Simulation summary

Task: estimate the HSE06, as a correction to r²SCAN+rVV10 result for the (100) surface of CoP2 (space group P21/c).
Answer: ionisation energy by HSE06 5.37 eV and electron affinity by HSE06 4.60 eV

Q: What does HSE06, as a correction to r²SCAN+U+rVV10 give for a (110) slab of trirutile-type NiTa2O6?
A: The ionisation energy by HSE06 is 8.77 eV and the electron affinity by HSE06 at the most stable face is 4.32 eV.

Task: estimate the HSE06, as a correction to r²SCAN+rVV10 result for a (010) slab of pyroxene-type BiGaO3 (remark: about 1.9 eV more on a face of like energy).
Answer: ionisation energy by HSE06 5.33 eV and electron affinity by HSE06 2.20 eV

Q: What does HSE06, as a correction to r²SCAN+rVV10 give for a (110) slab of CdAs2 (space group I4122) (remark: about 0.7 eV more on a face of like energy)?
A: The ionisation energy by HSE06 is 4.51 eV and the electron affinity by HSE06 is 3.58 eV.

Task: estimate the HSE06, as a correction to r²SCAN+rVV10 result for a (010) slab of orthorhombic ZnGeN2 (against: GaN).
Answer: ionisation energy by HSE06 6.80 eV and electron affinity by HSE06 3.50 eV

Q: What does HSE06, as a correction to r²SCAN+rVV10 give for a (010) slab of CaNb2O6 (space group Pbcn) (remark: about 0.6 eV less on a face of like energy)?
A: The ionisation energy by HSE06 is 8.67 eV and the electron affinity by HSE06 is 3.37 eV.

Q: What does HSE06, as a correction to r²SCAN+U+rVV10 give for a (110) slab of clinopyroxene CaMnGe2O6?
A: The ionisation energy by HSE06 is 6.37 eV and the electron affinity by HSE06 at the most stable face is 3.51 eV.

Task: estimate the HSE06, as a correction to r²SCAN+rVV10 result for a (100) slab of Bi2Se3 (space group Pnma).
Answer: ionisation energy by HSE06 5.52 eV and electron affinity by HSE06 4.10 eV

Task: estimate the HSE06, as a correction to r²SCAN+rVV10 result for a (102) slab of defect chalcopyrite HgGa2Se4 (atoms: as cut, against: GaAs).
Answer: ionisation energy by HSE06 5.94 eV and electron affinity by HSE06 4.17 eV

Task: estimate the HSE06, as a correction to r²SCAN+rVV10 result for the (001) surface of DyClF2 (space group P21/m) (remark: 4f levels left out).
Answer: ionisation energy by HSE06 9.22 eV and electron affinity by HSE06 at the most stable face 2.38 eV

Experiment gives the (110) surface of ZnTe (F-43m) an ionisation energy of 5.76 eV ((110) face). Experiment gives ZnTe (F-43m) an electron affinity of 3.5 eV (300 K).
Task: estimate the HSE06, as a correction to r²SCAN+rVV10 result for a (110) slab of zinc blende ZnTe (against: water).
Answer: ionisation energy by HSE06 5.63 eV and electron affinity by HSE06 3.31 eV

Task: estimate the HSE06, as a correction to r²SCAN+rVV10 result for a (100) slab of Cd2ZnS3 (space group Imm2).
Answer: ionisation energy by HSE06 6.64 eV and electron affinity by HSE06 4.24 eV

Q: What does HSE06, as a correction to r²SCAN+rVV10 give for a (121) slab of perovskite InCrO3?
A: The ionisation energy by HSE06 is 7.07 eV and the electron affinity by HSE06 at the most stable face is 3.99 eV.

Task: estimate the HSE06, as a correction to r²SCAN+rVV10 result for the (0001) surface of Y6UO12 (space group R-3).
Answer: ionisation energy by HSE06 7.05 eV and electron affinity by HSE06 3.31 eV

Task: estimate the HSE06, as a correction to r²SCAN+rVV10 result for a (110) slab of chalcopyrite ZnSiAs2 (space group I-42d).
Answer: ionisation energy by HSE06 5.37 eV and electron affinity by HSE06 3.68 eV

In the lab, SnO (P4/nmm) shows an ionisation energy of 4.65 eV (film, p-type, measured in air, photoelectron spectroscopy in air) and an electron affinity of 3.8 eV (printed film about 4 nm thick, UPS).
Task: estimate the HSE06, as a correction to r²SCAN+rVV10 result for a (001) slab of SnO (space group Cmce).
Answer: ionisation energy by HSE06 5.24 eV and electron affinity by HSE06 3.37 eV

Task: estimate the HSE06, as a correction to r²SCAN+rVV10 result for the (011) surface of BaTeS3 (space group Pnma) (remark: about 0.6 eV more on a face of like energy).
Answer: ionisation energy by HSE06 5.27 eV and electron affinity by HSE06 at the most stable face 2.59 eV

Q: What does HSE06, as a correction to r²SCAN+rVV10 give for the (001) surface of Ag2ZnSiTe4 (space group I-42m)?
A: The ionisation energy by HSE06 is 4.69 eV and the electron affinity by HSE06 is 3.59 eV.

Q: What does HSE06, as a correction to r²SCAN+rVV10 give for a (001) slab of MgSnAsP (space group I212121)?
A: The ionisation energy by HSE06 is 5.68 eV and the electron affinity by HSE06 at the most stable face is 3.77 eV.

Task: estimate the HSE06, as a correction to r²SCAN+rVV10 result for a (100) slab of Sb2Te3 (space group Pnma).
Answer: ionisation energy by HSE06 4.67 eV and electron affinity by HSE06 4.04 eV

Q: What does HSE06, as a correction to r²SCAN+rVV10 give for a (11-20) slab of GaAlSb2 (space group R3m)?
A: The ionisation energy by HSE06 is 4.95 eV and the electron affinity by HSE06 at the most stable face is 3.74 eV.

Task: estimate the HSE06, as a correction to r²SCAN+rVV10 result for the (11-20) surface of LiNbO3-type ZnSnO3 (space group R3c).
Answer: ionisation energy by HSE06 8.66 eV and electron affinity by HSE06 5.45 eV

Q: What does HSE06, as a correction to r²SCAN+rVV10 give for a (100) slab of Cu2CdSiTe2S2 (space group C2)?
A: The ionisation energy by HSE06 is 5.07 eV and the electron affinity by HSE06 is 3.41 eV.

Task: estimate the HSE06, as a correction to r²SCAN+rVV10 result for the (110) surface of PbMgCdO4 (space group Imma).
Answer: ionisation energy by HSE06 6.74 eV and electron affinity by HSE06 at the most stable face 4.67 eV

Task: estimate the HSE06, as a correction to r²SCAN+rVV10 result for a (001) slab of AgIn3Sb2Te2 (space group P-4m2).
Answer: ionisation energy by HSE06 5.07 eV and electron affinity by HSE06 at the most stable face 4.45 eV

Q: What does HSE06, as a correction to r²SCAN+rVV10 give for a (100) slab of Ho2O2Te (space group I4/mmm) (remark: 4f levels left out)?
A: The ionisation energy by HSE06 is 4.29 eV and the electron affinity by HSE06 is 2.66 eV.

Task: estimate the HSE06, as a correction to r²SCAN+rVV10 result for the (11-20) surface of ZnGaAsS (space group R3m) (against: GaAs).
Answer: ionisation energy by HSE06 5.51 eV and electron affinity by HSE06 3.47 eV

Task: estimate the HSE06, as a correction to r²SCAN+rVV10 result for a (01-12) slab of MgSnF6 (space group R-3) (atoms: as cut).
Answer: ionisation energy by HSE06 12.51 eV and electron affinity by HSE06 4.68 eV

Q: What does HSE06, as a correction to r²SCAN+rVV10 give for the (110) surface of NbCoSn (space group F-43m)?
A: The ionisation energy by HSE06 is 4.97 eV and the electron affinity by HSE06 is 3.52 eV.

Task: estimate the HSE06, as a correction to r²SCAN+rVV10 result for a (11-20) slab of CdGa4Sb4S (space group R3m).
Answer: ionisation energy by HSE06 4.76 eV and electron affinity by HSE06 at the most stable face 3.89 eV

Q: What does HSE06, as a correction to r²SCAN+rVV10 give for a (010) slab of AgCdGaTe3 (space group Cm)?
A: The ionisation energy by HSE06 is 5.16 eV and the electron affinity by HSE06 at the most stable face is 4.41 eV.

Task: estimate the HSE06, as a correction to r²SCAN+rVV10 result for the (100) surface of Bi(TeO3)I (space group P21/c).
Answer: ionisation energy by HSE06 6.77 eV and electron affinity by HSE06 at the most stable face 3.40 eV